Comparing methods with experiment: band gap

cubic Laves phase LuAl2 (Fd-3m)
- calculated, r2SCAN meta-GGA: 0.00 eV
- calculated, DFT-LDA: 0.00 eV
- calculated, WC: 0.00 eV
- calculated, DFT (PBEsol): 0.00 eV
- calculated, DFT (PBE): 0.00 eV
- measured: 0 eV (C15 (Cu2Mg type), a metal, no gap)

Ruddlesden-Popper Sr2TiO4
- calculated, GW (G₀W₀@PBE): 3.86 eV
- calculated, DFT (PBE): 1.99 eV
- calculated, PBE0: 4.31 eV
- calculated, GW (G₀W₀@PBEsol): 3.93 eV
- calculated, r2SCAN meta-GGA: 2.43 eV
- measured: 3.5 eV (powder, UV-Vis against BaSO4)

MnGa4 (Im-3m)
- calculated, DFT (PBE): 0.00 eV
- calculated, HISS: 0.00 eV
- calculated, r2SCAN meta-GGA: 0.00 eV
- calculated, DFT (PBEsol): 0.00 eV
- calculated, DFT-LDA: 0.00 eV
- measured: 0 eV (a metal, no gap)

rutile-type MnF2
- calculated, r2SCAN meta-GGA: 3.00 eV
- calculated, HSE06 hybrid DFT: 4.83 eV
- calculated, DFT (PBEsol): 2.04 eV
- calculated, DFT-LDA: 1.70 eV
- calculated, HSE06+D3: 4.82 eV
- measured: 9.0 eV (rutile)

B1 KF
- calculated, mBJ: 10.18 eV
- calculated, vdW-DF-cx: 6.37 eV
- calculated, HSE06 hybrid DFT: 8.26 eV
- calculated, DFT (PBE): 5.98 eV
- calculated, B3LYP, on the r²SCAN structure: 8.48 eV
- measured: 11.0 eV (rock-salt, approximate)
- measured: 10.8 eV

CsMgI3 (P63/mmc)
- calculated, r2SCAN meta-GGA: 3.72 eV
- calculated, GW (G₀W₀@r²SCAN): 5.40 eV
- calculated, HSE06 hybrid DFT: 4.05 eV
- calculated, DFT (PBE): 3.20 eV
- calculated, r²SCANh: 4.31 eV
- measured: 4.8 eV (CsNiCl3 type, approximate value)

Chevrel phase CaMo6S8
- calculated, rev-vdW-DF2: 0.00 eV
- calculated, r²SCAN+rVV10: 0.00 eV
- calculated, r2SCAN meta-GGA: 0.00 eV
- calculated, HSE06 hybrid DFT: 0.00 eV
- calculated, DFT (PBEsol): 0.00 eV
- measured: 0 eV (Chevrel phase, a metal, no gap)

Hg3Te2Cl2 (I213)
- calculated, PBEsol+D3: 1.54 eV
- calculated, GW (G₀W₀@r²SCAN): 3.13 eV
- calculated, GW (G₀W₀@HSE06): 3.37 eV
- calculated, DFT (PBEsol): 1.88 eV
- calculated, DFT-LDA: 1.86 eV
- measured: 3.0 eV
- measured: 2.63 eV (295 K, absorption edge)
- measured: 2.6 eV

PbO (P4/nmm)
- calculated, DFT-LDA: 1.25 eV
- calculated, GW (G₀W₀@PBEsol): 1.90 eV
- calculated, mBJ: 2.35 eV
- calculated, HSE06 hybrid DFT: 2.23 eV
- calculated, DFT (PBE): 1.82 eV
- measured: 1.9 eV (litharge (α, tetragonal))
- measured: 1.92 eV (α-PbO litharge, tetragonal)
- measured: 1.8 eV (tetragonal alpha-PbO (litharge), single crystal, reflectivity)
- measured: 1.96 eV (α, direct)

CaZn2N2 (P-3m1)
- calculated, DFT (PBEsol): 0.78 eV
- calculated, PBE0: 2.52 eV
- calculated, DFT (PBE): 0.64 eV
- calculated, r2SCAN meta-GGA: 1.13 eV
- calculated, HSE06 hybrid DFT: 1.89 eV
- measured: 1.98 eV (trigonal, isostructural to CaMg2N2, ceramic, 10 K, photoluminescence)
- measured: 1.9 eV (crystalline CaZn2N2, powder, 300 K, optical absorption)
- measured: 1.92 eV (trigonal, isostructural to CaMg2N2, ceramic, 300 K, photoluminescence)

La5Si3 (I4/mcm)
- calculated, DFT-LDA: 0.00 eV
- calculated, DFT (PBEsol): 0.00 eV
- calculated, AM05: 0.00 eV
- calculated, DFT (PBE): 0.00 eV
- calculated, r2SCAN meta-GGA: 0.00 eV
- measured: 0 eV (a metal, no gap)

Nb3Cl8 (P-3m1)
- calculated, r²SCAN+rVV10: 0.50 eV
- calculated, HSE06 hybrid DFT: 1.11 eV
- calculated, PBE+D3(BJ): 0.00 eV
- calculated, DFT-LDA: 0.00 eV
- measured: 1.12 eV (optical gap, 100 nm, optical absorption peak)